Calculated properties

| Crystal | Space group | System | Theory | Remark | Result | experiment |
|---|---|---|---|---|---|---|
| ordered Zr0.5Ti0.5Si | P2_1/m, monoclinic | - | WC | - | heat of formation -0.90 eV/atom | - |
| BaPbTi2O6 | I4mm, tetragonal | - | PBE0 | - | calculated smallest direct gap 4.456 eV | - |
| ordered GeS0.5Se0.5 | P2_1/m, monoclinic | +1.2% (001) biaxial strain | LDA | - | calculated smallest direct gap 0.839 eV | unstrained GeS0.5Se0.5 (alloy, Pnma): smallest direct gap 1.38 eV (polarised absorption and photoreflectance) |
| Cs4Au6S5 | P31m, trigonal | - | PET-OMat-S (machine-learned potential) | - | volume 36.1 Å^3/atom | volume 32.04 Å³/atom (diffraction) |
| Pb2CuO3 | Immm, orthorhombic | - | AM05 | - | average DOS within approximately ±0.2 eV of the Fermi level 0.145 states/eV per atom | - |
| MnAl | Pm-3m, cubic | keeping the MnPt lattice | LDA | - | highest spin moment of any atom 2.296 μ_B | unstrained MnAl (τ, P4/mmm): ordered moment 1.94 μB (for Mn) |
| ScSbSTe2 | - | two-dimensional crystal | GGA-PBE | doubtful | ionization energy 5.61 eV | - |
| L10 TiGa | P4/mmm, tetragonal | - | PW91 | - | heat of formation -0.46 eV/atom | - |